{"compound": "ordered Hf0.5Ti0.5O2", "space_group": "I41/amd, #141", "system": "(1 1 0) surface plane, 4.8 Å slab", "method": "PET-OMAD-S (machine-learned potential)", "surface energy per unit area [J/m2]": 1.02}
{"compound": "MgSiO3", "space_group": "C2/m, #12", "system": "(0 0 1) surface plane, 11.0 Å slab", "method": "DFT-PBEsol", "⟨dNN⟩ [Å]": 1.697, "film thickness (nucleus to nucleus) [Å]": 9.973, "shortest interatomic distance [Å]": 1.589}
{"compound": "Sb2SeTe2", "space_group": "R3m, #160", "system": "isolated sheet, 3-layer", "method": "r2SCAN+D3(BJ)", "cleavage energy Ecl [J/m2]": 0.39}
{"compound": "NiSi2", "space_group": "Fm-3m, #225", "system": "(1 1 0) surface plane, 11.5 Å slab", "method": "DFT-PBE", "density of electronic states g(E) within roughly 0.2 eV on either side of the Fermi level [states/eV per atom]": 0.261}
{"compound": "SnGePCl", "space_group": "Pmn21, #31", "method": "HSE06@PBE", "computed direct band gap [eV]": 1.641}
{"compound": "Cd3Se2Te", "space_group": "P3m1, #156", "system": "(11-20) surface plane, 4.4 Å slab", "method": "DFT-PBEsol", "computed direct band gap [eV]": 1.889}
{"compound": "InAlSb2", "space_group": "R3m", "method": "HSE06@PBE", "computed E_gap [eV]": 0.78}
{"compound": "ordered Sc0.5In0.5N", "space_group": "R-3m, #166", "method": "DFT-PBEsol", "computed E_gap [eV]": 1.84}
{"compound": "W2C", "space_group": "P-31m", "system": "S substituting for C (site 1 of 2), 1 in 9", "method": "DFT-PBE", "cell parameter a [Å]": 5.346, "unit cell dimension c [Å]": 4.734, "⟨d⟩ from the doped site to its 6 NNs [Å]": 2.338, "relative change in mean atomic volume [%]": 3.175}
{"compound": "rock-salt AlAs", "space_group": "Fm-3m", "system": "(001) surface, 7.9 Å film", "method": "DFT-PBE", "computed E_gap [eV]": 0.00, "experiment": "bulk AlAs (F-43m): band gap 2.16 eV"}
{"compound": "HfSnSe4", "space_group": "P-3m1", "system": "V substituting for Sn, 1 in 4", "method": "PBE+D3(BJ)", "remark": "doubtful", "energy of substitution [eV]": -0.17}
{"compound": "ordered ZnS0.6Se0.4", "space_group": "R3m, #160", "system": "(11-20) surface plane, 7.7 Å slab", "method": "DFT-r2SCAN", "remark": "doubtful: it includes the strain energy of another functional's geometry", "surface energy per unit area [J/m2]": 0.45}
{"compound": "TiGeO4", "space_group": "P-421m, #113", "system": "(0 0 1) surface plane, 5.9 Å slab", "method": "DFT-r2SCAN", "computed E_gap [eV]": 3.33}
{"compound": "Rb3Bi", "space_group": "P63/mmc", "method": "DFT-PBE", "cell volume per atom [Å^3/atom]": 53.6}
{"compound": "HfTi3Si2Ge2", "space_group": "Pm, #6", "system": "tantalum atom occupying a titanium lattice site (Ta_Ti) (site 3 of 3), Ta doping level: 16.7%", "method": "WC", "remark": "doubtful: the average over energy may be far from the value at the Fermi level itself, and can even change the other way", "density of electronic states g(E) within roughly 0.4 eV on either side of the Fermi level [states/eV per atom]": 0.480}
{"compound": "Al4Te2SeS", "space_group": "P3m1, #156", "method": "HSEsol", "computed E_gap [eV]": 1.47}